First-principles data

| crystal | space group | functional | remark | volume [Å³/atom] | experimental value |
|---|---|---|---|---|---|
| MgSnSi2O7 | C2 | r2SCAN+D3(BJ) | - | 11.2 | - |
| TaMoS4 | P-6m2 | r2SCAN+rVV10 | - | 18.8 | - |
| PdSiAs | F-43m | LDA | - | 17.1 | - |
| MnNi | P-6m2 | MEAM (force field) | not the ground state | 11.7 | MnNi (P4/mmm): volume 11.89 Å³/atom (diffraction) |